Computed values

Within VASP (PBEsol, Makov-Payne), a four-coordinate vacancy in HfO2 at a relative chemical potential Δμ(O) of −1 eV (remark: Fermi level 2 eV below the conduction edge) is found to have an E^f of 4.55 eV.
Within DFT (r2SCAN), the (001) surface of ZrNbGe in Pnma is found to have a γ_surf of 2.23 J/m^2.
F2S2Zn3 in #119 was studied in DFT (r2SCAN), where its ΔEf equals -1.64 eV/atom.
Ga3InAs4 strained by +0.32% and capped with MgZn3Se4, cation layer first was studied in HSE06 with PBE spin-orbit shift and PBE potential alignment (remark: positive if it keeps its carrier in the second material), where its valence band offset (VBO) equals 1.53 eV and its conduction band edge offset equals 0.129 eV.
MoTe2 grown at 800 °C (anion share 0.5) with Nb at a doping level of 10^20.32 cm⁻³ was studied in our DFT code (r2SCAN), where its log₁₀(p/cm⁻³) equals 20.32, its acceptor ionization energy EA equals 0.0649 eV, its log10 of the solubility limit in cm⁻³ equals 21.07 and its supersaturation (μ − μ_sat) equals -0.342 eV.
RaPd2P2 in I4/mmm was studied in DFT (r2SCAN), where its cell volume per atom equals 22.0 Å3/atom.
CuFeO6Sr2 in #225 was studied in r2SCAN+U, where its cell volume per atom equals 11.3 Å3/atom.
A (102) slab of O3Rh2(II) was studied in DFT (r2SCAN), where its γ_surf equals 1.88 J/m^2.
Within PBEsol, harmonic, As2SnSr in #140 is found to have a lowest Γ-point optical phonon frequency (PBEsol, negative if imaginary) of 56 cm-1, a PBEsol wavenumber of the highest mode at q = 0 with no LO-TO correction of 217 cm-1, a PBEsol frequency of the softest cell-doubling mode (negative values denote imaginary modes) of 38 cm-1, a GGA-PBEsol frequency of the leading phonon instability (negative, 0 if absent) of 0 cm-1, a highest phonon frequency calculated with PBEsol of 217 cm-1 and a ⟨ωph⟩ from PBEsol of 124 cm-1.
GaAs grown in a hydrogen ambient (10^−1 bar, 500 °C, anion share 0.5) with Be at a doping level of 10^16.4 cm⁻³ and given a post-growth anneal at 400 °C was studied in HSE (33% exact exchange) defect energies in mass action (remark: an upper limit), where its log10 of the compensating charge density in cm⁻³ equals 12.
Within DFT (r2SCAN), AsBeNb4 in #124 is found to have a cell volume per atom of 15.9 Å3/atom.
Within DFT (r2SCAN), V_Si^{0} in Be2O4Si in #122 (Si-rich) is found to have an E_f of 13.97 eV.
YOF in P21/c was studied in an estimate of Ce³⁺'s light (PBEsol ΔSCF and a learned potential's force constants), where its estimated Ce³⁺ Stokes shift equals 0.19 eV and its estimated FWHM of each of the two Ce³⁺ emission bands at 300 K equals 181 meV.
Al3Ba in #119 was studied in DFT (r2SCAN) (remark: the magnetic order is undecided), where its magnetic moment per atom equals 0.06 Bohr magnetons per atom.
CsCu4Se3 in #123 was studied in DFT (r2SCAN), where its magnetic moment per atom equals 0.00 Bohr magnetons per atom.
delafossite CuO2Rh in #166 was studied in hybrid DFT (HSE06), where its theoretical energy gap equals 2.25 eV. In experiments on CuO2Rh (R-3m), the band gap is 1.9 eV (3-layer polytype, powder, absorption edge in diffuse reflectance).
Within r2SCAN+rVV10, SrAuBi in P4/nmm is found to have a crystal density of 9.24 g/cm^3, a cohesive energy of 3.47 eV/atom and a N(EF) of 0.198 per eV per atom.
Within DFT (r2SCAN), H4ScTb in #123 is found to have a ΔEf of -0.76 eV/atom.
Pb6BeI14 in R3 was studied in rev-vdW-DF2, where its ΔEf equals -0.58 eV/atom.
Within DFT (r2SCAN), L12 ScAl3 in Pm-3m is found to have a ΔEf of -0.48 eV/atom. When it is measured, the formation enthalpy is -174 kJ/mol (L12 ordered cubic, 300 K).
Within DFT (r2SCAN), Sc2CF2 in P-3m1 is found to have a crystal density of 3.70 g/cm^3, an E_compound − E_competing phases of -63 meV per atom and a cohesive energy of 6.17 eV/atom.
A (111) slab of vacancy-ordered double perovskite Cl6K2Pd (atoms: as cut) was studied in HSE06, with the vacuum from r2SCAN+rVV10, where its ionization potential from the HSE06 hybrid functional equals 7.26 eV and its EA (HSE06) equals 5.00 eV.
Within RPBE, a (102) slab of Ni4Sn4Ta3 in #121 is found to have a RPBE-calculated chlorine adsorption energy ΔE_Cl* of -2.06 eV, an OH adsorption energy (RPBE) of -1.71 eV and a RPBE adsorption energy of Cl relative to that of OH of -0.35 eV.
B7Cd2Ni7 in #63 (compare: mixture) was studied in LDA against the same mixture, where its LDA decomposition energy (compound minus competing-phase mixture) equals 26 meV per atom.
Within r2SCAN+rVV10, NiAs-type ScTe is found to have a crystal density of 5.66 g/cm^3, a cohesive energy of 4.72 eV/atom and a N(EF) of 0.68 per eV per atom. In the lab, it shows a density of 5.65 g/cm³ (hexagonal, 298 K).
BaIr2Pt2Th3 in #59 was studied in r2SCAN+rVV10, where its magnetic moment per atom equals 0.00 Bohr magnetons per atom.
SiO2: α-quartz with 1 B added, and 1 O and 1 Si removed, in charge state −1, structure 1a5f15 was studied in DFT (r2SCAN), where its ΔE vs. initial structure equals -4.38 eV.
Within r2SCAN+rVV10, a (11-1) slab of BaO4U in #14 is found to have a VBM depth below vacuum of 5.76 eV.
GaN: GaN with 1 Al and 2 H added, and 1 Ga removed, in charge state +2, structure 2b1288 was studied in DFT (r2SCAN), where its ΔE vs. initial structure equals -0.34 eV.
Within DD-r2SCANH, 2H-AlP is found to have a theoretical energy gap of 2.95 eV. When AlP (F-43m) is measured, the band gap is 2.5 eV.
⅔ CN + ⅓ As on the C face of 3C-SiC(111) at +2.5% strain was studied in our DFT code (LDA), where its ΔE of the grafting reaction equals -0.00665 eV per site, its ionization potential equals 9.94 eV and its EA equals 8.78 eV.
BiIO2Sr in #63 was studied in DD-r2SCANH with spin-orbit coupling, where its theoretical energy gap equals 4.51 eV.